Cd substituting for Mo in scheelite-type SrMoO4 (space group I41/a) (1 in 4) was studied in HSE12, where its calculated energy gap between occupied and unoccupied states equals 3.823 eV, its net magnetic moment of the simulation cell (spin only) equals 4 μ_B and its largest single-site spin moment (m_max) equals 0.746 μ_B.
Within hybrid DFT (HSE06), TaTi3V6Cu2 (space group R3m) is found to have a calculated electronic band gap of 0.0 eV.
Within DFT (r2SCAN), Pd_Rh in Fe4RhNi3 (space group Pmma) (sublattice concentration 1/4) (remark: doubtful: the cells may differ in a second way, such as a distortion that only some of them made, so their differences needn't come from the stated change) is found to have an a-axis length of 8.360 Å, a b lattice parameter of 5.193 Å, a c lattice constant of 4.360 Å and a ⟨d⟩ from the doped site to its 12 NNs of 2.576 Å.
Experimentally, Sr2SnO4 (Cmce) has an optical gap of 4.6 eV (roughly, at an unstated temperature, by optical absorption). Within hybrid DFT (HSE06), Sr2SnO4 (space group Cmce) is found to have a calculated smallest direct gap of 4.813 eV.
Hf3GeN2 (space group P63/mmc) was studied in DFT (r2SCAN), where its a-axis length equals 3.183 Å and its c lattice constant equals 19.03 Å.
Within DFT (r2SCAN), V_Mg^{×} in BaMg2MnSe4 (space group Cmcm) (32-atom supercell) is found to have a mean radial shift ⟨Δr⟩ of the defect's first neighbours (negative if inward) of 0.170 Å and a maximum change in position of a host atom of 0.461 Å.
Within vdW-DF, V_N^{×} (next to 3 In and 3 Sc) in ScIn2AlN4 (space group R-3m) (32-atom supercell) (remark: doubtful: the moment doesn't fit the electron count, so bands are partly filled on this k-mesh) is found to have a calculated width of the largest electronic gap close to EF of 1.117 eV and a calculated energy gap between occupied and unoccupied states of 0.000 eV.
A 2D sheet of AuInTe2 (space group Pccm) (N = 2 layers) was studied in HSE06+D3, where its mean distance to the closest neighbouring atom equals 2.640 Å, its z_max − z_min of the atomic positions equals 8.440 Å and its average interlayer distance d equals 5.261 Å.
Within hybrid DFT (HSE06), Ca_Cu in L12 AuCu3 (sublattice concentration 1/24) is found to have a D(E) averaged from about 0.4 eV below to about 0.4 eV above EF of 0.247 states/eV per atom.
Within TASK, Mo_Ca in Ca4Al6O13 (space group I-43m) (sublattice concentration 1/8) is found to have a calculated width of the largest electronic gap close to EF of 2.718 eV and a calculated energy gap between occupied and unoccupied states of 0.687 eV.
Within MS0, Au_Mo in beta-MoB (space group Cmcm) (with 25% gold) is found to have a D(E) averaged from about 0.4 eV below to about 0.4 eV above EF of 0.337 states/eV per atom.
Within DFT (r2SCAN), Rh_Ir in Cu3Au-type NbIr3 (sublattice concentration 1/24) is found to have a substitutional energy of 0.1 eV.